| formula | symmetry | functional | result | measured |
|---|---|---|---|---|
| orthorhombic KSr2Nb3O10 | Amm2 | r²SCAN | E_form -3.01 eV atom⁻¹ | - |
| NaInS2 | I-42d | r²SCAN | volume 26.5 Å^3/atom | NaInS2 (R-3m): volume 20.76 Å³/atom (diffraction) |